Simulation summary

Formula; Symmetry; Case; Functional; Remark; Result; measured
CaTi2S4; Imma; -; PET-OMat-S (machine-learned potential); -; lowest Γ-point phonon frequency excluding acoustic modes (imaginary reported as negative) 61.55 cm^-1; -
cubic Ni3ZnN; Pm-3m; -; LDA; -; density of states N(E) averaged over approximately EF ± 0.2 eV 0.687 states/eV per atom; -
rhombohedral ordered K0.5Li0.5BiO3; R3; -; PBEsol+D3(BJ); doubtful; harmonic mean of the directional hole effective masses 2.897 mₑ; -
Li8SiGeO8; Amm2; +1.6% uniaxial strain along [010]; PET-OMAD-S (machine-learned potential); -; "strain energy Es 1.025 meV atom⁻¹; axial stress under uniaxial loading (tensile positive) 2.244 GPa"; -
GaTe; -; 2D form; revTPSS; -; CBM depth below vacuum 3.73 eV; -
monoclinic Cu2NiV3O8; C2/m; -; r2SCAN; -; net magnetization 0.09 Bohr magnetons per atom; -
YScN2; P4/mmm; -; SevenNet-l3i5 (machine-learned potential); -; ΔHf -1.75 eV/atom; -
monoclinic ordered Mg0.5Zn0.5O; Cm; +4.5% strain along the [010] axis, no transverse cell relaxation; r2SCAN+rVV10; -; electron effective mass 0.28 mₑ; -
tetragonal SiS2; I-42d; -0.8% biaxial strain in the (001) plane; PBE; without LO-TO splitting; highest phonon wavenumber at q = 0 (without LO–TO splitting) 527 cm^-1; unstrained SiS2 (bulk chain structure of edge-sharing tetrahedra, Ibam): highest zone-centre phonon 630 cm⁻¹ (Raman)
half-Heusler TaFeSb; F-43m; +3% strain along the [110] axis, no transverse cell relaxation; LDA+SOC; doubtful; electron effective mass 0.35 mₑ; -
orthorhombic WMo2; Fmmm; +1% [010] uniaxial strain; MACE-MPA-0 (machine-learned potential); -; volume per atom 15.9 Å³/atom; -
rhombohedral GaS; R-3m; (0001) biaxial strain, ε = -1.2%; r2SCAN+rVV10; -; lowest Γ-point phonon frequency excluding acoustic modes (imaginary reported as negative) 75.57 cm^-1; -